CuIn3Se5 (space group P1) was studied in r2SCAN+rVV10, where its bulk modulus equals 38 GPa.
tetragonal Ca1 Nd2 Os3 Si9(001) (space group I4mm) was studied in r²SCAN, where its surface energy equals 1.52 J/m².
Within r2SCAN+rVV10, orthorhombic Ba4 Cl2 O20 Rb2 Sr2 Ti7(100) (space group Fmm2) is found to have an ionization potential of 6.40 eV.
Within r²SCAN, trigonal Al2 Cu2 Ge1(101̄0) (space group P3̄m1) (remark: perhaps lowered by a distortion) is found to have a surface energy of 0.64 J/m².
orthorhombic Al1 Ga2 In1 O6 (space group Pna2₁) was studied in r2SCAN+rVV10, where its volume equals 10.7 Å³ per atom.
hexagonal In1 Lu1 Se2 (space group P6₃/mmc) was studied in r2SCAN+rVV10, where its net magnetic moment equals 0.00 μB per atom.
Within r²SCAN, tetragonal Al2 O6 Sr1 Th1 (space group I4/mmm) is found to have a density of 7.23 g/cm³, an energy above competing phases of 35 meV/atom and a cohesive energy of 6.75 eV/atom.
Within r²SCAN, Ca2C3 (space group C2/m) is found to have a bulk modulus of 85 GPa. In the lab, it shows a bulk modulus of 84 GPa (monoclinic C2/m, synchrotron powder XRD on decompression).
tetragonal Bi2 Mg5 Te2 (space group I4̄2d) was studied in r2SCAN+rVV10, where its shear modulus equals 15 GPa and its Young's modulus equals 40 GPa.
Within r2SCAN+rVV10, rhombohedral As2 O8 Sr3 (space group R3̄m) is found to have a bulk modulus of 97 GPa.
Within r2SCAN+rVV10, trigonal ordered CdTe₀.₈Se₀.₂(112̄1) (space group P3m1) is found to have a surface energy of 0.38 J/m².
Within r²SCAN, the (112) surface of Ti2Ni4AlGe (space group P4/mmm) (no spin) is found to have a work function of 4.28 eV.
The (11-1) surface of ThZrO4 (space group P2/c) was studied in the study of adsorption in HSE06+D4 (starting from r2SCAN's structures), where its adsorption energy of F by HSE06+D4 equals 1.19 eV.
Within r2SCAN+rVV10, hexagonal N1 Zr1 (space group P6₃/mmc) is found to have a density of 7.28 g/cm³, a cohesive energy of 7.42 eV/atom and a states at Fermi level of 0.101 per eV per atom. As measured, N1 Zr1 (NaCl type, Fm-3m) has a density of 7.349 g/cm³ (X-ray density). As measured, N1 Zr1 (cubic, Fm-3m) has a cohesive energy of 7.51 eV per atom (atomization energy from thermochemical data at 298 K).
Within r2SCAN+rVV10, orthorhombic Cu1 Ga1 S1 Te1 (space group I2₁2₁2₁) is found to have a net magnetic moment of 0.00 μB per atom.
Within r2SCAN+rVV10, monoclinic Mo1 O7 Te2 (space group P2₁/c) is found to have a density of 5.36 g/cm³, an energy above competing phases of -5 meV/atom and a cohesive energy of 4.61 eV/atom.
tetragonal Ba1 Ca1 Pd4 Si4(001) (space group P4/nmm) was studied in r²SCAN, where its surface energy equals 0.79 J/m².
monoclinic Ca2 P2 Se6 (space group P2₁/c) was studied in HSE, where its formation energy equals -1.01 eV per atom.
Within r2SCAN (on a learned potential's structures, which DFT didn't relax again where its forces were small, with any size correction from that potential's own relaxations), sodalite-type Ca₄Al₆O₁₃ (ion: O, by: vacancy, directions: 1) (remark: here with no correction for the supercell's size) is found to have a migration barrier for O by vacancies along the easiest path of 2.24 eV.
Within r2SCAN+rVV10, trigonal B4 Bi2 Zr3 (space group P3̄m1) is found to have a volume of 16.1 Å³ per atom.
Within r²SCAN, corundum-type Mg₄Nb₂O₉ is found to have an energy of the cheapest swap of two unlike atoms of 1.82 eV.
H at an interstitial site in orthorhombic Ba1 Nb2 O4 (space group Pbcm) was studied in a hydrogen-like model (on r2SCAN's band mass) (remark: a hydrogen-like estimate), where its defect's acceptor level by HSE06, above the valence-band top equals 0.04 eV and its defect's deepest level by HSE06, from the nearer band edge equals 0.04 eV.
Within RPBE, tetragonal Ag1 Te2 Tl1(001) (space group P4/nmm) (remark: relaxed again to a c axis 9% longer than its try's) is found to have an adsorption energy of O by RPBE of 1.89 eV.
Within PBE0, triclinic Ca16 Hf15 O48 Te1 (space group P1) is found to have a density of 6.84 g/cm³ and an energy above competing phases of 24 meV/atom.
cubic Li3 Mn5 Pt4 Sn4 (space group P4̄3m) was studied in r²SCAN, where its largest atomic moment equals 4.12 μB, its magnetisation equals 0.59 T, its size of the spin polarisation at Fermi level equals 18 % and its lead of parallel spins over the best other order equals -21 meV per magnetic atom.
Within r²SCAN, orthorhombic Ca1 O4 Si1 Sr1(010) (space group Pnma) is found to have a surface energy of 1.16 J/m².
Within PBEsol, at the ground state's structure, rhombohedral B1 K2 N2 O4 Y3 (space group R3̄m) is found to have an estimated depth of Ce³⁺'s 5d level below the conduction band of 0.61 eV.
Within r2SCAN+rVV10, monoclinic Al1 Bi1 S3 (space group Cm) is found to have a net magnetic moment of 0.00 μB per atom.
The (20-21) surface of WN (space group P63mc) was studied in r²SCAN, where its surface energy equals 1.99 J/m².
Within r²SCAN, rhombohedral C2 Mg1 Si2 (space group R3̄m) is found to have a formation energy of -0.15 eV per atom.
Within r²SCAN, tetragonal Fe2 Mn2 O13 Sr6 (space group P4/mmm) is found to have a bulk modulus of 136 GPa.
tetragonal Se2 Si1 (space group I4̄2d) was studied in HSE, where its calculated band gap equals 3.27 eV. When Se2 Si1 (phase not stated) is measured, the band gap is 2.4 eV.